Relaxed structures from a DFT study of Ru on Zr's site in ZrO2 (P21/c)

They can include metastable forms and reference structures, such as a clean host or a free molecule. Learned potentials proposed many of the starting structures, and made any amorphous part.

A periodic cell (O48RuZr23, charge +4), relaxed in DD-RSH-CAM with forces of up to 0.26 eV/Å left:
72
Lattice="6.0144 -5.2253 -5.2696 6.0144 5.2253 -5.2696 3.4302 0 10.5104" pbc="T T T"
O 8.596 0.946 -7.153
Zr 10.18 -0.263 -6.775
Zr 7.398 2.368 -6.386
O 9.015 -1.742 -5.965
O 10.946 1.294 -5.459
O 6.21 -1.29 -5.157
O 11.386 -1.274 -5.178
O 6.243 4.112 -4.995
O 8.166 1.662 -4.506
O 8.071 -3.764 -4.433
Zr 9.902 2.693 -4.255
Zr 9.954 -2.361 -4.134
Zr 12.143 0.212 -3.779
Ru 6.704 -5.002 -3.698
Zr 6.937 0.208 -3.74
O 8.594 -1.024 -3.407
O 5.366 -3.955 -2.888
O 10.565 1.291 -2.815
O 5.391 1.399 -2.736
O 5.87 4.052 -2.574
O 5.745 -1.359 -2.522
O 10.994 -1.362 -2.542
O 7.578 -4.335 -2.082
O 7.721 0.886 -1.895
O 12.893 0.945 -1.916
O 2.514 0.945 -1.758
Zr 9.417 -0.237 -1.564
Zr 14.516 -0.234 -1.57
Zr 4.218 -0.2 -1.502
Zr 6.509 -2.75 -1.113
Zr 6.553 2.348 -1.093
O 8.182 3.561 -0.853
O 8.197 -1.712 -0.796
O 3.032 -1.669 -0.712
O 10.096 1.278 -0.185
O 4.926 1.269 -0.096
O 5.399 -1.294 0.113
O 10.521 -1.275 0.097
O 7.308 -3.577 0.666
O 7.284 1.682 0.722
O 12.425 1.685 0.707
Zr 8.952 -2.379 1.083
Zr 8.985 2.81 1.088
Zr 6.059 0.212 1.52
Zr 11.222 0.219 1.472
O 2.326 -0.908 1.78
O 7.779 4.287 1.846
O 12.888 -0.974 1.909
O 7.722 -0.944 1.862
O 9.634 -3.859 2.532
O 4.464 1.326 2.514
O 9.684 1.329 2.454
O 4.755 -1.342 2.703
O 10.084 -1.324 2.729
O 10.083 3.881 2.803
O 6.827 0.93 3.366
Zr 8.518 -0.183 3.701
Zr 3.402 -0.181 3.794
Zr 5.617 -2.845 4.121
Zr 10.742 -2.752 4.076
Zr 5.64 2.387 4.163
O 7.291 -1.659 4.484
O 7.37 3.51 4.502
O 4.058 1.269 5.136
O 9.254 1.318 5.114
O 9.274 -4.009 5.259
O 4.488 -1.255 5.395
O 6.385 1.685 6.044
Zr 8.007 -2.3 6.319
Zr 8.045 2.791 6.358
Zr 5.161 0.218 6.825
O 6.843 -0.888 7.156

A periodic cell (O48RuZr23, charge +4), relaxed in HSE06 with forces of up to 0.29 eV/Å left:
72
Lattice="6.0144 -5.2253 -5.2696 6.0144 5.2253 -5.2696 3.4302 0 10.5104" pbc="T T T"
O 8.591 0.921 -7.126
Zr 10.2 -0.283 -6.773
Zr 7.395 2.356 -6.396
O 9.036 -1.768 -5.992
O 10.916 1.299 -5.444
O 6.226 -1.279 -5.167
O 11.393 -1.272 -5.177
O 6.271 4.122 -4.991
O 8.113 1.749 -4.456
O 8.004 -3.678 -4.392
Zr 9.89 2.722 -4.247
Zr 9.938 -2.371 -4.13
Zr 12.117 0.217 -3.784
Zr 6.922 0.21 -3.733
O 8.611 -0.977 -3.439
O 5.449 -3.971 -2.886
O 10.539 1.301 -2.808
O 5.365 1.376 -2.725
O 5.876 4.001 -2.569
O 5.765 -1.362 -2.534
O 11.004 -1.362 -2.549
O 7.577 -4.381 -1.996
O 7.7 0.867 -1.866
O 12.866 0.94 -1.907
O 2.503 0.917 -1.755
Zr 9.418 -0.229 -1.562
Zr 14.499 -0.212 -1.597
Zr 4.229 -0.2 -1.507
Zr 6.504 -2.763 -1.116
Zr 6.545 2.362 -1.102
O 8.202 3.533 -0.853
O 8.216 -1.739 -0.825
O 3.04 -1.697 -0.75
O 10.084 1.273 -0.17
O 4.907 1.27 -0.091
O 5.409 -1.283 0.1
O 10.538 -1.274 0.088
O 7.293 -3.563 0.686
O 7.265 1.7 0.748
O 12.429 1.685 0.728
Zr 8.955 -2.38 1.08
Zr 8.98 2.807 1.087
Ru 0.772 0.17 1.54
Zr 6.052 0.218 1.515
Zr 11.216 0.209 1.473
O 2.319 -0.739 1.73
O 7.728 -0.933 1.84
O 7.778 4.306 1.825
O 12.903 -0.958 1.89
O 9.617 -3.861 2.525
O 4.448 1.332 2.522
O 9.674 1.325 2.465
O 4.75 -1.346 2.693
O 10.097 -1.33 2.718
O 10.087 3.878 2.804
O 6.811 0.91 3.392
Zr 8.523 -0.192 3.698
Zr 3.401 -0.178 3.793
Zr 5.603 -2.836 4.13
Zr 10.734 -2.773 4.08
Zr 5.639 2.391 4.161
O 7.306 -1.686 4.465
O 7.402 3.497 4.494
O 4.064 1.259 5.145
O 9.237 1.309 5.121
O 9.275 -4.018 5.226
O 4.508 -1.266 5.393
O 6.375 1.705 6.07
Zr 8.037 -2.325 6.311
Zr 8.046 2.776 6.373
Zr 5.164 0.204 6.826
O 6.866 -0.885 7.124

A periodic cell (O48RuZr23, charge +3, net moment 3 μB), relaxed in HSE06 with forces of up to 0.14 eV/Å left:
72
Lattice="6.0144 -5.2253 -5.2696 6.0144 5.2253 -5.2696 3.4302 0 10.5104" pbc="T T T"
O 8.553 0.896 -7.083
Zr 10.217 -0.245 -6.786
Zr 7.336 -2.798 -6.406
Zr 7.383 2.392 -6.372
O 9.054 -1.776 -6.013
O 10.922 1.294 -5.417
O 11.406 -1.267 -5.181
O 6.247 -1.298 -5.148
O 6.261 4.075 -5.058
O 8.055 -3.665 -4.357
O 8.116 1.775 -4.423
Zr 9.89 2.737 -4.242
Zr 9.932 -2.37 -4.139
Zr 12.127 0.213 -3.759
Ru 6.79 -4.987 -3.685
Zr 6.923 0.217 -3.729
O 8.628 -0.944 -3.459
O 5.367 -3.913 -2.806
O 10.545 1.314 -2.788
O 5.372 1.404 -2.729
O 5.887 4.005 -2.583
O 11.002 -1.358 -2.545
O 5.792 -1.332 -2.528
O 7.565 -4.408 -1.977
O 12.871 0.909 -1.869
O 2.516 0.903 -1.789
O 7.692 0.858 -1.846
Zr 9.417 -0.228 -1.557
Zr 14.547 -0.229 -1.561
Zr 4.238 -0.191 -1.521
Zr 6.487 -2.768 -1.113
Zr 6.539 2.381 -1.107
O 8.224 3.52 -0.886
O 8.23 -1.765 -0.848
O 3.087 -1.734 -0.8
O 10.082 1.272 -0.16
O 4.916 1.272 -0.096
O 5.416 -1.275 0.104
O 10.535 -1.27 0.096
O 7.281 -3.542 0.711
O 7.263 1.727 0.757
O 12.402 1.719 0.763
Zr 8.964 -2.389 1.081
Zr 8.994 2.817 1.083
Zr 6.071 0.224 1.518
Zr 11.212 0.216 1.499
O 2.401 -0.729 1.655
O 7.761 -0.91 1.819
O 7.802 4.32 1.816
O 12.917 -0.921 1.868
O 9.627 -3.868 2.538
O 4.464 1.336 2.521
O 9.66 1.337 2.479
O 4.789 -1.335 2.693
O 10.11 -1.34 2.733
O 10.113 3.879 2.771
O 6.813 0.883 3.407
Zr 8.54 -0.203 3.709
Zr 3.41 -0.177 3.773
Zr 5.622 -2.839 4.14
Zr 5.649 2.39 4.168
O 7.344 -1.722 4.448
O 7.392 3.483 4.462
O 4.052 1.262 5.144
O 9.245 1.289 5.131
O 9.276 -4.024 5.271
O 4.521 -1.26 5.372
O 6.38 1.731 6.062
Zr 8.054 -2.338 6.339
Zr 8.091 2.831 6.355
Zr 5.186 0.222 6.806
O 6.901 -0.856 7.094

A periodic cell (O48RuZr23, charge +4), relaxed in DD-RSH-CAM with forces of up to 0.13 eV/Å left:
72
Lattice="6.0144 -5.2253 -5.2696 6.0144 5.2253 -5.2696 3.4302 0 10.5104" pbc="T T T"
O 8.644 0.933 -7.182
Zr 10.211 -0.353 -6.757
Zr 7.442 2.321 -6.441
O 9.017 -1.769 -5.943
O 10.943 1.297 -5.473
O 6.2 -1.225 -5.191
O 11.373 -1.273 -5.119
O 6.27 4.268 -4.814
O 8.157 1.687 -4.509
O 7.958 -3.662 -4.364
Zr 9.892 2.702 -4.269
Zr 9.943 -2.364 -4.104
Ru 6.919 -4.906 -3.762
Zr 6.945 0.204 -3.756
Zr 12.125 0.219 -3.786
O 8.609 -0.996 -3.403
O 5.496 -4.096 -3.006
O 5.371 1.263 -2.765
O 10.548 1.293 -2.826
O 5.735 -1.456 -2.55
O 10.998 -1.362 -2.519
O 5.76 3.827 -2.454
O 7.527 -4.405 -1.948
O 7.714 0.886 -1.899
O 12.867 0.966 -1.932
O 2.526 0.942 -1.819
Zr 9.418 -0.216 -1.563
Zr 14.488 -0.178 -1.598
Zr 4.211 -0.211 -1.537
Zr 6.516 -2.716 -1.065
Zr 6.529 2.345 -1.117
O 8.205 -1.703 -0.79
O 8.185 3.526 -0.806
O 3.013 -1.667 -0.709
O 10.1 1.281 -0.186
O 4.913 1.263 -0.108
O 5.402 -1.292 0.1
O 10.531 -1.273 0.096
O 7.306 -3.561 0.691
O 12.455 1.662 0.683
O 7.264 1.684 0.755
Zr 8.961 -2.371 1.086
Zr 8.953 2.806 1.093
Zr 6.05 0.229 1.514
Zr 11.241 0.208 1.459
O 2.285 -0.726 1.833
O 7.771 4.307 1.847
O 12.859 -1.005 1.921
O 7.715 -0.934 1.859
O 9.704 1.314 2.446
O 9.639 -3.863 2.477
O 4.438 1.32 2.511
O 4.715 -1.357 2.694
O 10.077 -1.327 2.713
O 10.066 3.882 2.856
O 6.822 0.95 3.367
Zr 8.518 -0.164 3.687
Zr 3.382 -0.206 3.811
Zr 10.74 -2.768 4.033
Zr 5.595 -2.833 4.117
Zr 5.659 2.404 4.18
O 7.271 -1.636 4.469
O 7.433 3.542 4.556
O 9.293 -3.916 5.109
O 4.078 1.266 5.12
O 9.271 1.373 5.097
O 4.484 -1.272 5.406
O 6.394 1.684 6.047
Zr 8.027 -2.312 6.251
Zr 8.051 2.766 6.423
Zr 5.175 0.209 6.81
O 6.838 -0.931 7.136

A periodic cell (O48RuZr23, charge +4), relaxed in DD-RSH-CAM with forces of up to 0.20 eV/Å left:
72
Lattice="6.0144 -5.2253 -5.2696 6.0144 5.2253 -5.2696 3.4302 0 10.5104" pbc="T T T"
O 8.595 0.947 -7.155
Zr 10.178 -0.265 -6.77
Zr 7.396 2.367 -6.387
O 9.011 -1.746 -5.956
O 10.951 1.295 -5.466
O 6.21 -1.283 -5.157
O 11.382 -1.273 -5.174
O 6.23 4.109 -5.003
O 8.171 1.654 -4.514
O 8.092 -3.845 -4.42
Zr 9.902 2.695 -4.255
Zr 9.957 -2.357 -4.129
Zr 12.146 0.213 -3.78
Ru 6.69 -5.017 -3.707
Zr 6.938 0.212 -3.739
O 8.594 -1.023 -3.404
O 5.356 -3.966 -2.9
O 10.569 1.293 -2.816
O 5.39 1.394 -2.737
O 5.866 4.049 -2.564
O 5.741 -1.361 -2.521
O 10.995 -1.357 -2.539
O 7.596 -4.31 -2.1
O 7.727 0.896 -1.899
O 12.894 0.95 -1.918
O 2.511 0.949 -1.753
Zr 9.419 -0.233 -1.565
Zr 14.513 -0.234 -1.571
Zr 4.213 -0.197 -1.503
Zr 6.514 -2.75 -1.118
Zr 6.556 2.354 -1.1
O 8.194 -1.702 -0.789
O 8.179 3.572 -0.847
O 3.028 -1.667 -0.708
O 10.098 1.281 -0.188
O 4.934 1.275 -0.099
O 5.397 -1.29 0.11
O 10.52 -1.271 0.097
O 7.311 -3.581 0.659
O 7.287 1.68 0.717
O 12.428 1.682 0.706
Zr 8.952 -2.38 1.084
Zr 8.984 2.813 1.082
Zr 6.062 0.212 1.521
Zr 11.222 0.223 1.47
O 2.32 -0.937 1.799
O 12.882 -0.98 1.917
O 7.722 -0.946 1.862
O 7.775 4.282 1.853
O 9.633 -3.858 2.534
O 4.472 1.33 2.511
O 9.685 1.331 2.454
O 4.758 -1.338 2.703
O 10.085 -1.323 2.728
O 10.08 3.881 2.8
O 6.831 0.935 3.365
Zr 8.515 -0.181 3.697
Zr 3.401 -0.179 3.789
Zr 5.619 -2.84 4.122
Zr 10.737 -2.743 4.075
Zr 5.637 2.387 4.163
O 7.291 -1.654 4.489
O 7.365 3.513 4.506
O 4.057 1.272 5.134
O 9.251 1.319 5.111
O 9.29 -4.003 5.263
O 4.489 -1.254 5.396
O 6.384 1.686 6.046
Zr 8.007 -2.298 6.321
Zr 8.044 2.786 6.363
Zr 5.16 0.221 6.824
O 6.84 -0.888 7.158

A periodic cell (O48RuZr23, charge +3, net moment 1 μB), relaxed in DD-RSH-CAM with forces of up to 0.19 eV/Å left:
72
Lattice="6.0144 -5.2253 -5.2696 6.0144 5.2253 -5.2696 3.4302 0 10.5104" pbc="T T T"
O 8.579 0.937 -7.137
Zr 10.209 -0.225 -6.793
Zr 7.389 2.383 -6.378
O 9.045 -1.727 -6.002
O 10.935 1.319 -5.429
O 11.403 -1.246 -5.171
O 6.235 -1.3 -5.146
O 6.244 4.064 -5.042
O 8.151 1.693 -4.487
O 8.074 -3.653 -4.435
Zr 9.88 2.734 -4.24
Zr 9.958 -2.337 -4.143
Zr 12.148 0.226 -3.756
Zr 6.931 0.214 -3.741
O 8.609 -0.994 -3.417
O 5.403 -3.935 -2.817
O 10.568 1.309 -2.801
O 5.392 1.397 -2.746
O 5.863 4.016 -2.569
O 10.994 -1.353 -2.534
O 5.775 -1.341 -2.519
O 7.607 -4.362 -2.01
O 7.719 0.895 -1.884
O 12.9 0.94 -1.892
O 2.531 0.938 -1.777
Zr 9.414 -0.235 -1.556
Zr 4.234 -0.198 -1.514
Zr 14.547 -0.233 -1.549
Zr 6.492 -2.775 -1.125
Zr 6.55 2.368 -1.106
O 8.2 -1.721 -0.808
O 8.198 3.549 -0.834
O 3.054 -1.693 -0.749
O 10.1 1.275 -0.175
O 4.927 1.289 -0.111
O 5.394 -1.273 0.111
O 10.519 -1.272 0.102
O 7.301 -3.565 0.682
O 7.278 1.698 0.736
O 12.427 1.693 0.731
Zr 8.953 -2.38 1.078
Zr 8.986 2.82 1.091
Zr 6.063 0.224 1.511
Zr 11.217 0.225 1.486
Ru 0.821 0.151 1.61
O 2.311 -0.846 1.751
O 7.73 -0.936 1.852
O 12.897 -0.944 1.885
O 7.787 4.294 1.853
O 9.653 -3.86 2.523
O 4.473 1.338 2.499
O 9.672 1.336 2.464
O 4.765 -1.339 2.706
O 10.086 -1.325 2.731
O 10.098 3.885 2.79
O 6.823 0.912 3.381
Zr 8.52 -0.199 3.71
Zr 3.402 -0.188 3.779
Zr 5.632 -2.841 4.138
Zr 10.762 -2.766 4.074
Zr 5.648 2.387 4.167
O 7.324 -1.69 4.485
O 7.368 3.51 4.488
O 4.067 1.262 5.127
O 9.253 1.293 5.115
O 9.29 -4.015 5.254
O 4.506 -1.259 5.394
O 6.393 1.702 6.046
Zr 8.062 -2.353 6.346
Zr 8.078 2.828 6.352
Zr 5.192 0.217 6.814
O 6.881 -0.889 7.136

A periodic cell (O48RuZr23, charge +3, net moment 3 μB), relaxed in DD-RSH-CAM with forces of up to 0.17 eV/Å left:
72
Lattice="6.0144 -5.2253 -5.2696 6.0144 5.2253 -5.2696 3.4302 0 10.5104" pbc="T T T"
O 8.574 0.919 -7.118
Zr 10.214 -0.241 -6.791
Zr 7.338 -2.788 -6.419
Zr 7.392 2.39 -6.376
O 9.038 -1.756 -5.989
O 10.941 1.3 -5.425
O 11.394 -1.264 -5.17
O 6.231 -1.302 -5.14
O 6.238 4.075 -5.048
O 8.146 1.734 -4.463
O 8.027 -3.655 -4.347
Zr 9.904 2.719 -4.252
Zr 9.938 -2.355 -4.135
Zr 12.143 0.213 -3.759
Ru 6.783 -4.988 -3.674
Zr 6.935 0.219 -3.736
O 8.618 -0.97 -3.428
O 5.367 -3.904 -2.813
O 10.572 1.307 -2.801
O 5.392 1.406 -2.742
O 5.87 4.026 -2.57
O 10.99 -1.357 -2.533
O 5.781 -1.325 -2.518
O 7.57 -4.397 -2.002
O 7.713 0.887 -1.877
O 12.897 0.933 -1.895
O 2.53 0.931 -1.799
Zr 9.412 -0.232 -1.556
Zr 14.547 -0.238 -1.557
Zr 4.238 -0.198 -1.519
Zr 6.492 -2.771 -1.123
Zr 6.543 2.376 -1.109
O 8.209 3.541 -0.861
O 3.078 -1.711 -0.771
O 8.21 -1.735 -0.817
O 10.1 1.273 -0.174
O 4.923 1.276 -0.104
O 5.412 -1.284 0.11
O 10.517 -1.274 0.109
O 7.301 -3.569 0.68
O 7.278 1.701 0.73
O 12.423 1.693 0.732
Zr 8.954 -2.384 1.082
Zr 8.991 2.815 1.084
Zr 6.072 0.226 1.513
Zr 11.217 0.22 1.493
O 2.371 -0.762 1.665
O 7.737 -0.935 1.848
O 7.788 4.288 1.846
O 12.897 -0.948 1.891
O 9.646 -3.866 2.53
O 4.471 1.332 2.508
O 9.676 1.335 2.464
O 4.76 -1.34 2.7
O 10.089 -1.335 2.743
O 10.101 3.88 2.782
O 6.826 0.909 3.376
Zr 8.53 -0.202 3.711
Zr 3.408 -0.181 3.786
Zr 5.632 -2.846 4.139
Zr 5.653 2.387 4.167
O 7.324 -1.692 4.476
O 7.37 3.507 4.486
O 4.067 1.262 5.133
O 9.263 1.294 5.117
O 9.292 -4.031 5.266
O 4.507 -1.26 5.387
O 6.398 1.705 6.039
Zr 8.052 -2.336 6.344
Zr 8.089 2.838 6.356
Zr 5.195 0.225 6.811
O 6.884 -0.882 7.126
